First-principles data

When rhombohedral GeMgN2 [R-3m] (+0.5% uniaxial strain along [1-100]) is calculated with TM, the calculated minimum direct band gap is 3.046 eV. In experiments on GeMgN2 (Pna21), the band gap is 4.28 eV (film, optical transmittance).

We ran revPBE0 on rhombohedral MgPb3S3Se [R3m] and found that its calculated minimum direct band gap is 1.763 eV and its optical transition energy (median) is 4.411 eV.

When orthorhombic NO2SrTa [Ima2] (-3% biaxial strain in the (001) plane) is calculated with r²SCAN, the calculated minimum direct band gap is 1.285 eV. In the lab, unstrained NO2SrTa (alloy, I4/mcm) shows a band gap of 2.2 eV.

We ran HSE on triclinic ordered AgTlS1.5Te0.25Se0.25 [P1] and found that its calculated minimum direct band gap is 0.272 eV.

We ran HSE06+D3(BJ) on SiH2F2 [C2/c] and found that its calculated minimum direct band gap is 8.075 eV.

We ran HSE06+D3(BJ) on C52H46O4 [P-1] (at 4 GPa) and found that its calculated minimum direct band gap is 2.605 eV.

When monoclinic CdMg3S6Zn2 [Cm] is calculated with HSE, the calculated minimum direct band gap is 3.614 eV.

When Rb4KNaLi2Te4 [I-42m] is calculated with HSE, the calculated minimum direct band gap is 2.866 eV.

When orthorhombic CdPb2S2Se [Imm2] (+2.25% shear strain between [001] and [100]) is calculated with TASK, the calculated minimum direct band gap is 2.081 eV.

We ran mBJ on Ba6HfZr3O14 [Amm2] and found that its calculated minimum direct band gap is 4.165 eV.

We ran HSE06+D3 on tetradymite-type Sb2SeTe2 and found that its calculated minimum direct band gap is 0.270 eV. As measured, it has a band gap of 0.34 eV (296 K, optical transmission).

When CrGeO3 [Pmma] (spins alternating (100) planes) is calculated with HSE, the calculated minimum direct band gap is 1.305 eV and the largest local magnetic moment (spin contribution) is 3.283 μ_B.

When tetragonal CuS2Y [P-4m2] is calculated with HSE, the calculated minimum direct band gap is 2.960 eV and the optical transition energy (median) is 6.501 eV.

We ran GW (G0W0 from r²SCAN) on trigonal Mg3Nb6O11 [P-3m1] (+0.75% biaxial strain in the (10-10) plane) and found that its calculated minimum direct band gap is 1.649 eV.

We ran HSE06+D3(BJ) on monoclinic C2H6Zn [P21/c] (at 0.5 GPa) and found that its calculated minimum direct band gap is 5.653 eV.

When triclinic C14H14N4O6 [P-1] (at 2 GPa) is calculated with DD-RSH-CAM, the calculated minimum direct band gap is 5.769 eV.

We ran DFT-LDA on monoclinic AlNbO4 [C2/m] and found that its calculated minimum direct band gap is 3.791 eV.

We ran HSE on beta-SeSn (+3% biaxial strain in the (001) plane) and found that its calculated minimum direct band gap is 0.801 eV and its directionally averaged hole effective mass (harmonic mean) is 0.117 mₑ. In the lab, unstrained SeSn (Pnma) shows a smallest direct gap of 1.3 eV. In the lab, unstrained SeSn (orthorhombic, distorted NaCl, Pnma) shows a hole mass of 0.15 m_e.

We ran HSE on trigonal HgMg5S4Se2 [P3m1] (-3% biaxial strain in the (11-20) plane) and found that its calculated minimum direct band gap is 2.183 eV, its optical transition energy (median) is 7.574 eV, its E(ε) − E(0) is 9.948 meV/atom and its average in-plane stress (tensile positive) is -2.038 GPa.

When rhombohedral CdCl6K2Sn [R3] is calculated with DD-RSH-CAM, the calculated minimum direct band gap is 4.760 eV.

We ran GGA-PBEsol on rhombohedral KN3O6Zn [R3] and found that its calculated minimum direct band gap is 2.105 eV.

We ran HSE06+D3 on monoclinic C20H8N2S4 [P21/c] (at 2 GPa) and found that its calculated minimum direct band gap is 2.611 eV.

We ran WC on Na2InAlTe4 [I-4] and found that its calculated minimum direct band gap is 1.637 eV.

We ran DFT-LDA on c-Zr3N4 [I-43d] and found that its calculated minimum direct band gap is 0.794 eV. In the lab, it shows a band gap of 1.6 eV (cubic (c-Zr3N4)).